First-principles data

Crystal, Space group, System, Theory, Remark, Result, expt.
Ga2CO, "P3m1, no. 156", "(11-20) face, film 8.3 angstroms in thickness", PW91, -, electronic DOS in a window of about ±0.2 eV centered on the Fermi energy 0.096 states/eV per atom, -
Hf2TiIrSi4, "Pm, no. 6", -, r²SCAN+rVV10, -, electronic DOS in a window of about ±0.4 eV centered on the Fermi energy 0.429 states/eV per atom, -
LaCu2InO4, "C2/m, no. 12", "(010) face, film 9.1 angstroms in thickness", HSE, -, ionization energy 4.80 eV, -
wurtzite ZnTe, "P6_3mc, no. 186", "(11-20) face, film 10.7 angstroms in thickness", GGA-PBEsol, -, calculated band gap 1.96 eV, "ZnTe (P63mc): optical gap = 3.13 eV (nanostructure, 1.5 nm, (11-20) face, UV-Vis absorption)"
TiMoSi2, "P2_1/m, no. 11", "(010) face, film 6.0 angstroms in thickness", GGA-PBEsol, -, electronic DOS in a window of about ±0.2 eV centered on the Fermi energy 0.791 states/eV per atom, -
WS2, -, "As at the S position in a sheet, sublattice concentration 1/24", optB86b-vdW, doubtful, electron work function 5.94 eV, -
Si2GeN4, "P2_1/m, no. 11", "(010) face, film 7.5 angstroms in thickness", GGA-PBE, -, electron affinity 4.86 eV, -
rock-salt MgSe, Fm-3m, "(001) surface, 16.3 Å film", MACE-MPA-0+D3(BJ) (machine-learned potential), -, γ_surf 0.58 J m-2, -
MgIn2S4, Fd-3m, -, PET-MAD-S 1.6 (machine-learned potential), -, mean atomic volume 22.5 A^3/atom, volume = 21.80 Å³/atom (diffraction)
Zr4CN3, "Pm-3m, no. 221", -, GGA-PBEsol, -, mass density 7.233 g/cc; average distance from each atom to its closest neighbor 2.291 Å; lattice constant a 4.582 Å; mean N–neighbor distance (6 nearest neighbors) 2.291 Å; mean C–neighbor distance (6 nearest neighbors) 2.291 Å, -
GaAlNAs, "P3m1, no. 156", "Sb at the As position, sublattice concentration 1/9", DFT-LDA, -, electronic DOS in a window of about ±0.4 eV centered on the Fermi energy 0.177 states/eV per atom, -
CoNiO2, "R-3m, no. 166", "Cl at the O position, sublattice concentration 1/14", GGA-PBE, -, lattice constant a 2.967 Å; lattice parameter c 15.19 Å; average distance from the impurity site to the 6 nearest atoms 2.353 Å; relative change in mean atomic volume 4.160 %, -
ordered GaSe0.5S0.5, "P-6m2, no. 187", -, PBE+D3(BJ), -, lattice constant a 3.696 Å; lattice parameter c 15.67 Å, -
NiCu3, "Cmmm, no. 65", "neutral Cu-on-Ni antisite defect, Cu-rich environment, 32 atoms per supercell", MACE-MPA-0 (machine-learned potential), -, defect formation enthalpy ΔHf -0.03 eV, -
NiAl2, "Immm, no. 71", "(001) face, film 12.0 angstroms in thickness", r²SCAN, doubtful: it includes the strain energy of another functional's geometry, γ_surf 1.83 J m-2, -
ordered InBr0.5Cl0.5, -, two-dimensional structure, BLYP, doubtful, electron affinity 2.33 eV, -
Sb2SSeTe, "P2_1/m, no. 11", -, SevenNet-0 (machine-learned potential), -, enthalpy of formation -0.22 eV atom⁻¹, -
W3Ge2Si4, "Fmm2, no. 42", "(010) face, film 20.6 angstroms in thickness", DFT-LDA, -, electronic DOS in a window of about ±0.2 eV centered on the Fermi energy 0.411 states/eV per atom, -
ordered Cd0.5Zn0.5Te, "P3m1, no. 156", "(11-20) face, film 8.8 angstroms in thickness", GGA-PBEsol, -, γ_surf 0.24 J m-2, -
NiAl3, Cmmm, "neutral Al vacancy (next to 8 Al and 4 Ni), 48-atom cell", GGA-PBEsol, -, mean outward relaxation of the nearest neighbours around the defect -0.152 Å; maximum displacement of a host atom from its unrelaxed position 1.496 Å, -
NbRu2Al, Fm-3m, "(110) surface, 6.6 Å film", r²SCAN, -, calculated band gap 0.00 eV, -
NiAl, "P6/mmm, no. 191", "(10-11) face, film 4.8 angstroms in thickness", EAM (force field), -, γ_surf 1.79 J m-2, -
CsC8, P6/mmm, "(10-10) surface, 8.6 Å film", GGA-PBEsol, -, γ_surf 2.70 J m-2, -
ordered InP0.5Sb0.5, "R-3m, no. 166", -, GGA-PBE, -, mean atomic volume 25.1 A^3/atom, -
HfTe5, "Cmcm, no. 63", -, GGA-PBE, -, calculated band gap 0.00 eV, "band gap = 0.01 eV (single crystal, 4.2 K, magneto-infrared Landau level spectroscopy)"
K2PtS2, "C2/m, no. 12", "Fe at the Pt position, sublattice concentration 1/7", DFT-LDA, -, lattice constant a 7.739 Å; unit cell dimension b 9.164 Å; lattice parameter c 3.563 Å; average distance from the impurity site to the 4 nearest atoms 2.226 Å; relative change in mean atomic volume -0.501 %, -
hexagonal HfB2, -, -, GGA-PBEsol, -, lattice constant a 3.127 Å; lattice parameter c 3.447 Å; mass density 11.38 g/cc; average distance from each atom to its closest neighbor 2.036 Å; minimum interatomic distance 1.805 Å, "a = 3.141 Å (hexagonal), density = 11.2 g/cm³ (ceramic, bulk density)"
WMoS2Te2, P3m1, "P substituting for S (next to 3 W), 25% P", PBE+rVV10L, doubtful, net spin magnetic moment per cell 0.001 Bohr magnetons; maximum local spin moment 0.000 Bohr magnetons, -
ordered W0.5Mo0.5O3, "P4mm, no. 99", -, GGA-PBE, -, lattice constant a 5.331 Å; lattice parameter c 4.067 Å, -
ordered In0.2Ga0.8As, "R3m, no. 160", "(11-20) face, film 6.2 angstroms in thickness", GGA-PBE, -, γ_surf 0.54 J m-2, -
NaLiSb2Se4, Cm, "(010) surface, 14.3 Å film", DFT-LDA, -, calculated smallest direct gap 0.348 eV, -
ordered Cd0.2Zn0.8Te, "R3m, no. 160", "(11-20) face, film 8.7 angstroms in thickness", DFT-LDA, doubtful: it includes the strain energy of another functional's geometry, γ_surf 0.44 J m-2, -